When TiCuAl2 [P4/mmm] is calculated with MACE-MPA-0 (machine-learned potential), the shear modulus (Hill average) is 78.08 GPa, the Young's modulus (Hill average) is 194.5 GPa, the Poisson's ratio (Hill average) is 0.246, the longitudinal speed of sound in a polycrystal is 7.015 km/s, the transverse speed of sound in a polycrystal is 4.074 km/s and the elastic Debye temperature is 550.7 K.
We ran SevenNet-0 (machine-learned potential) on ordered ZnSe0.75Te0.25 [P3m1] and found that its shear modulus (Hill average) is 18.41 GPa, its Young's modulus (Hill average) is 49.42 GPa, its elastic constant C11 is 77.39 GPa, its elastic constant C12 is 43.44 GPa, its elastic constant C13 is 33.85 GPa and its elastic constant C33 is 92.48 GPa.
We ran GGA-PBEsol on ordered MgSn0.5Ge0.5O3 [R3] and found that its shear modulus (Hill average) is 99.64 GPa, its Young's modulus (Hill average) is 252.2 GPa, its elastic constant C11 is 322.0 GPa, its elastic constant C12 is 122.8 GPa and its elastic constant C13 is 107.1 GPa.
We ran vdW-DF-cx on defect chalcopyrite CdIn2Te4 and found that its shear modulus (Hill average) is 12.96 GPa, its Young's modulus (Hill average) is 33.51 GPa, its elastic constant C11 is 38.02 GPa, its elastic constant C12 is 26.14 GPa and its elastic constant C13 is 20.40 GPa.
When CuAu-ordered GaAs0.5Sb0.5 [P-4m2] is calculated with PET-OMAD-S (machine-learned potential), the shear modulus (Hill average) is 32.72 GPa, the Young's modulus (Hill average) is 81.60 GPa, the elastic constant C11 is 101.8 GPa, the elastic constant C12 is 19.75 GPa, the elastic constant C13 is 39.42 GPa and the elastic constant C33 is 82.86 GPa.
We ran MACE-MPA-0 (machine-learned potential) on TiTaWAl9 [Fmm2] and found that its shear modulus (Hill average) is 100.7 GPa and its Young's modulus (Hill average) is 248.1 GPa.
When Cd2ZnSeTe2 [P3m1] is calculated with PET-OMat-S+D3(BJ) (machine-learned potential), the shear modulus (Hill average) is 15.09 GPa, the Young's modulus (Hill average) is 40.67 GPa, the elastic constant C11 is 68.55 GPa, the elastic constant C12 is 32.56 GPa, the elastic constant C13 is 30.18 GPa and the elastic constant C33 is 78.72 GPa.
When marcasite-type RuAs2 [Pnnm] is calculated with DFT-LDA, the shear modulus (Hill average) is 118.8 GPa, the Young's modulus (Hill average) is 291.4 GPa, the Poisson's ratio (Hill average) is 0.226, the longitudinal speed of sound in a polycrystal is 6.286 km/s and the transverse speed of sound in a polycrystal is 3.740 km/s.
We ran PET-OMat-S (machine-learned potential) on V6PtSi [Pm-3] and found that its shear modulus (Hill average) is 90.78 GPa, its Young's modulus (Hill average) is 235.6 GPa, its elastic constant C11 is 371.9 GPa, its elastic constant C12 is 105.2 GPa, its elastic constant C44 is 69.85 GPa and its Poisson's ratio (Hill average) is 0.298.
We ran MACE-MPA-0 (machine-learned potential) on Bi3Sb5 [R3m] and found that its shear modulus (Hill average) is 12.74 GPa, its Young's modulus (Hill average) is 33.90 GPa, its elastic constant C11 is 63.11 GPa, its elastic constant C12 is 23.60 GPa, its elastic constant C13 is 26.52 GPa and its elastic constant C33 is 34.19 GPa.
When Ni2TlAl [P4/mmm] is calculated with MACE-MPA-0 (machine-learned potential), the shear modulus (Hill average) is 40.65 GPa, the Young's modulus (Hill average) is 110.2 GPa, the elastic constant C11 is 187.2 GPa, the elastic constant C12 is 64.85 GPa, the elastic constant C13 is 121.2 GPa and the elastic constant C33 is 167.4 GPa.
We ran PBE+D3 on Mg2PI [R3m] (on the lattice of Mg2PBr) and found that its shear modulus (Hill average) is 13.37 GPa, its Young's modulus (Hill average) is 36.38 GPa, its elastic constant C11 is 77.99 GPa, its elastic constant C12 is 45.70 GPa and its elastic constant C13 is 22.63 GPa.
We ran PET-OMat-S (machine-learned potential) on zinc-blende HgSe [F-43m] and found that its shear modulus (Hill average) is 14.80 GPa, its Young's modulus (Hill average) is 39.45 GPa, its elastic constant C11 is 50.13 GPa, its elastic constant C12 is 34.06 GPa and its elastic constant C44 is 22.25 GPa. Experimentally, it has a shear modulus of 14.8 GPa (isotropic average of measured elastic constants), a C11 of 69 GPa (0 K, 10 MHz ultrasonic pulse-echo), a C12 of 43.1 GPa (single crystal, 298 K) and a C44 of 22.7 GPa (zinc blende, 292 K, ultrasound).
When CaNb2O6 [Fm-3m] is calculated with r2SCAN meta-GGA, the shear modulus (Hill average) is 102.8 GPa, the Young's modulus (Hill average) is 264.2 GPa, the elastic constant C11 is 451.8 GPa, the elastic constant C12 is 80.69 GPa and the elastic constant C44 is 67.75 GPa.
We ran r2SCAN meta-GGA on rhodochrosite (MnCO3) [R-3c] and found that its shear modulus (Hill average) is 47.49 GPa, its Young's modulus (Hill average) is 124.9 GPa, its largest spin moment on one atom is 4.259 μB, its Poisson's ratio (Hill average) is 0.315 and its longitudinal speed of sound in a polycrystal is 6.851 km/s. Experimentally, it has an ordered moment of 5 μB (calcite, for Mn).
We ran PET-OMat-S (machine-learned potential) on InGa3N3As [P3m1] and found that its shear modulus (Hill average) is 52.57 GPa, its Young's modulus (Hill average) is 135.6 GPa, its elastic constant C11 is 169.4 GPa, its elastic constant C12 is 72.60 GPa, its elastic constant C13 is 66.75 GPa and its elastic constant C33 is 218.0 GPa.
We ran GGA-PBEsol on hexagonal-diamond Ge [P63/mmc] and found that its shear modulus (Hill average) is 47.15 GPa, its Young's modulus (Hill average) is 114.1 GPa, its elastic constant C11 is 135.4 GPa, its elastic constant C12 is 36.52 GPa, its elastic constant C13 is 23.56 GPa and its elastic constant C33 is 153.0 GPa. In the lab, Ge (Fd-3m) shows a shear modulus of 54.5 GPa (isotropic aggregate from single-crystal data) and a Young's modulus of 128 GPa.
When Hf2VC3 [P21/m] is calculated with PET-OMat-S (machine-learned potential), the shear modulus (Hill average) is 170.6 GPa, the Young's modulus (Hill average) is 415.2 GPa, the highest zone-centre vibration of the computed cell is 685.3 cm⁻¹, the energy relative to the P2/m order is -26.79 meV/atom, the Poisson's ratio (Hill average) is 0.217 and the longitudinal speed of sound in a polycrystal is 6.602 km/s.
We ran MACE-MPA-0 (machine-learned potential) on Nb6SiAs [Pm-3] and found that its shear modulus (Hill average) is 90.25 GPa, its Young's modulus (Hill average) is 233.3 GPa, its elastic constant C11 is 343.7 GPa, its elastic constant C12 is 109.5 GPa, its elastic constant C44 is 75.77 GPa and its Poisson's ratio (Hill average) is 0.293.
We ran GGA-PBEsol on TiSiC2 [P63mc] and found that its shear modulus (Hill average) is 76.21 GPa, its Young's modulus (Hill average) is 201.3 GPa, its elastic constant C11 is 343.9 GPa, its elastic constant C12 is 125.2 GPa and its elastic constant C13 is 129.9 GPa.
We ran SevenNet-0 (machine-learned potential) on In5Ga3 [C2/m] (remark: doubtful) and found that its shear modulus (Hill average) is 2.49 GPa, its Young's modulus (Hill average) is 7.30 GPa, its Poisson's ratio (Hill average) is 0.464, its longitudinal speed of sound in a polycrystal is 2.396 km/s, its transverse speed of sound in a polycrystal is 0.617 km/s and its elastic Debye temperature is 71.88 K.
When PtGa4 [Fmmm] is calculated with PET-OMat-S (machine-learned potential) (remark: doubtful: it relaxed to a cell whose proportions differ from the given one's by over 8%), the shear modulus (Hill average) is 4.45 GPa, the Young's modulus (Hill average) is 13.09 GPa, the highest zone-centre vibration of the computed cell is 221.9 cm⁻¹, the Poisson's ratio (Hill average) is 0.469, the longitudinal speed of sound in a polycrystal is 3.067 km/s and the transverse speed of sound in a polycrystal is 0.744 km/s.
When InAlO3 [R32] is calculated with SevenNet-0 (machine-learned potential), the shear modulus (Hill average) is 74.71 GPa, the Young's modulus (Hill average) is 196.8 GPa, the elastic constant C11 is 306.2 GPa, the elastic constant C12 is 154.2 GPa, the elastic constant C13 is 111.8 GPa and the elastic constant C33 is 262.0 GPa.
We ran PET-OMat-S+D3(BJ) (machine-learned potential) on h-ScN and found that its shear modulus (Hill average) is 74.82 GPa, its Young's modulus (Hill average) is 194.9 GPa, its Poisson's ratio (Hill average) is 0.303, its longitudinal speed of sound in a polycrystal is 8.473 km/s, its transverse speed of sound in a polycrystal is 4.506 km/s and its elastic Debye temperature is 632.9 K. In the lab, ScN (Fm-3m) shows a Debye temperature of 721 K.
When rhombohedral GeSe [R3m] is calculated with r2SCAN meta-GGA, the shear modulus (Hill average) is 21.79 GPa, the Young's modulus (Hill average) is 53.37 GPa, the elastic constant C11 is 97.02 GPa, the elastic constant C12 is 27.88 GPa and the elastic constant C13 is 22.89 GPa.
We ran MACE-MPA-0 (machine-learned potential) on AlB2P2Sb [P3m1] and found that its shear modulus (Hill average) is 36.12 GPa, its Young's modulus (Hill average) is 95.48 GPa, its elastic constant C11 is 133.7 GPa, its elastic constant C12 is 60.69 GPa, its elastic constant C13 is 60.84 GPa and its elastic constant C33 is 177.3 GPa.
We ran PET-OMat-S (machine-learned potential) on BaSnPCl [R3m] and found that its shear modulus (Hill average) is 6.82 GPa, its Young's modulus (Hill average) is 16.88 GPa, its elastic constant C11 is 43.09 GPa, its elastic constant C12 is 17.68 GPa, its elastic constant C13 is 2.25 GPa and its elastic constant C33 is 6.76 GPa.
When In5ScN6 [P31m] is calculated with PET-OMat-S (machine-learned potential), the shear modulus (Hill average) is 53.97 GPa, the Young's modulus (Hill average) is 141.0 GPa, the elastic constant C11 is 198.5 GPa, the elastic constant C12 is 91.27 GPa, the elastic constant C13 is 79.94 GPa and the elastic constant C33 is 193.2 GPa.
We ran CHGNet 0.3.0 (machine-learned potential) on infinite-layer SrCuO2 and found that its shear modulus (Hill average) is 52.38 GPa, its Young's modulus (Hill average) is 134.8 GPa, its elastic constant C11 is 218.6 GPa, its elastic constant C12 is 114.9 GPa, its elastic constant C13 is 51.49 GPa and its elastic constant C33 is 131.1 GPa.
When rock-salt HfN [Fm-3m] is calculated with MACE-MPA-0 (machine-learned potential), the shear modulus (Hill average) is 128.6 GPa, the Young's modulus (Hill average) is 335.1 GPa, the elastic constant C11 is 505.9 GPa, the elastic constant C12 is 172.3 GPa, the elastic constant C44 is 108.0 GPa and the Poisson's ratio (Hill average) is 0.303. In the lab, HfN (Fm-3m) shows a shear modulus of 202 GPa (cubic), a Young's modulus of 530 GPa (fcc), a C11 of 679 GPa (rock salt), a C12 of 119 GPa (rock salt), a C44 of 150 GPa (295 K, neutron scattering) and a Poisson's ratio of 0.25 (cubic).
When B2 Mo0.5W0.5 is calculated with PET-OMat-S (machine-learned potential), the shear modulus (Hill average) is 133.7 GPa, the Young's modulus (Hill average) is 344.6 GPa, the elastic constant C11 is 474.5 GPa, the elastic constant C12 is 171.6 GPa, the elastic constant C44 is 122.9 GPa and the Poisson's ratio (Hill average) is 0.289.
When Ga3As2Sb [Pm] (with the lattice vectors of Al3As2Sb) is calculated with MACE-MPA-0+D3(BJ) (machine-learned potential), the shear modulus (Hill average) is 29.73 GPa, the Young's modulus (Hill average) is 77.32 GPa, the Poisson's ratio (Hill average) is 0.301, the longitudinal speed of sound in a polycrystal is 4.378 km/s, the transverse speed of sound in a polycrystal is 2.338 km/s and the elastic Debye temperature is 267.8 K.